NaBGeO₄ [I4̄, no. 82]
functional: hybrid DFT (HSE06)
calculated smallest valence-to-conduction band gap at the same k-point: 6.887 eV

B₃AsPSb [Cm, no. 8]
functional: DFT (r2SCAN)
maximum zone-centre phonon frequency ω_max of the modelled cell: 759.3 1/cm
excess enthalpy over a mechanical mixture of Imm2 B₃As₂Sb and Imm2 B₃P₂Sb: 3.205 meV/atom

Ti₃WCo₂ [P4/mmm, no. 123]
functional: DFT-PBEsol
average volume per atom: 14 Å3/atom

Y₃InZn₂ [P4/mmm, no. 123]
functional: DFT-PBEsol
average volume per atom: 23 Å3/atom

Au₂In₃ [P3̄m1, no. 164]
functional: hybrid DFT (HSE06)
N(E) within ~0.2 eV of E_F: 0.309 states/eV per atom

Ga₂AlP₂As [I4̄m2, no. 119]
functional: WC
E_form: -0.4 eV/atom

Rb₂InBiI₆ [R3, no. 146], under 3 GPa
functional: PET-OMAD-S (machine-learned potential)
average volume per atom: 38 Å3/atom

Zr₃S₂Se₄ [R3, no. 146]
functional: B1WC
calculated electronic band gap: 1.3 eV

CaPbSO₆ [P312, no. 149]
functional: WC
average volume per atom: 13 Å3/atom

ordered Cd₀.₄Zn₀.₆Te [I4̄m2, no. 119]
functional: PET-OMat-S (machine-learned potential)
average volume per atom: 32 Å3/atom

RbAlSbH [P3m1, no. 156]
functional: DFT (r2SCAN)
calculated electronic band gap: 2.2 eV

MgCu2SiS4 [I-42m], +0.75% biaxial strain in the (001) plane
functional: r²SCAN+D3(BJ)
average volume per atom: 18 Å3/atom
lab value: unstrained MgCu2SiS4 (Pmn21): volume 18.83 Å³/atom (293 K, diffraction)

KAuH₂ [R3̄m, no. 166]
functional: DFT (LDA)
remark: doubtful: it relaxed to a cell whose proportions differ from the given one's by over 8%
elastic constant C44: 3.60 GPa

RuCoGaGe [F4̄3m, no. 216]
functional: HSE12s
calculated electronic band gap: 0.0 eV

Ga5AlP6 [P31m]
functional: DFT (r2SCAN)
average volume per atom: 20 Å3/atom

CsCuCdS₂ [Cmme, no. 67]
functional: DFT-PBEsol
E_form: -0.7 eV/atom

Ca₂OsO₆ [P3̄, no. 147]
functional: optB86b-vdW
average volume per atom: 12 Å3/atom

RbMgBiBr₆ [P312, no. 149]
functional: DFT-PBEsol
remark: doubtful
hole effective mass (harmonic mean over directions): 6.018 m_e

Ba₃Ga₂O₆ [I4/mmm, no. 139]
functional: DFT (LDA)
calculated smallest valence-to-conduction band gap at the same k-point: 1.436 eV

Al5P2As2Sb [R3m]
functional: r²SCAN-L
E_form: -0.5 eV/atom

NbMoSi₄C₆ [Pmm2, no. 25]
functional: MACE-MPA-0 (machine-learned potential)
average volume per atom: 11 Å3/atom

BaLaPt2Bi2 [P-3m1]
functional: optPBE-vdW
E_form: -0.9 eV/atom

KAsF4 [C2]
functional: r²SCAN+D3(BJ)-ATM
E_form: -2.6 eV/atom

TaTiMo2P4 [Pmm2]
functional: DFT (r2SCAN)
crystal density: 7.566 g/cm^3
⟨d_NN⟩: 2.466 angstrom
lattice constant a: 3.261 angstrom
lattice constant b: 6.466 angstrom
c: 5.669 angstrom
average Ti-site bond length (6 nearest neighbors): 2.470 angstrom